DFT results

At the DFT-PBE level, SiO2 [C2] shows a mean atomic volume of 17.5 Å³/atom. Measurements on SiO2 (P3221) find a volume of 13.03 Å³/atom (diffraction).

At the DFT-PBEsol level, ordered Hf0.5Zr0.5O2 [Pc] shows a mean atomic volume of 11.5 Å³/atom.

According to DFT-PBEsol, fcc Pd has a mean atomic volume of 14.5 Å³/atom. When it is measured, the volume is 14.71 Å³/atom (diffraction).

At the PBE+U level, Li2Co5Si4O14 [P-1] shows a mean atomic volume of 11.4 Å³/atom.

According to DFT-PBE, HfSiO4 [P2] has a mean atomic volume of 18.5 Å³/atom. In the lab, HfSiO4 (I41/amd) shows a volume of 10.73 Å³/atom (diffraction).

At the DFT-PBE level, diaspore (HAlO2) [Pnma] shows a mean atomic volume of 7.6 Å³/atom. Measurements on it find a volume of 7.37 Å³/atom (diffraction).

At the DFT-PBE level, ordered SnZr0.5Ti0.5O3 [Pmm2] shows a mean atomic volume of 14.5 Å³/atom.

At the MACE-MPA-0 (machine-learned potential) level, YGaAl2O6 [Cm] shows a mean atomic volume of 11.6 Å³/atom.

At the DFT-PBE level, B27 TiSi (ε_biax = +2.25% in the (001) plane) shows a mean atomic volume of 15.5 Å³/atom.

At the BLYP+D3(BJ) level, zinc-blende AlP [F-43m] (ε_[001] = +0.75%, uniaxial) shows a mean atomic volume of 20.5 Å³/atom.

According to DFT (r2SCAN), TaRuRhAl [P4mm] has a mean atomic volume of 14.6 Å³/atom.

At the DFT-PBE level, HfWO4 [Pc] shows a mean atomic volume of 11.1 Å³/atom.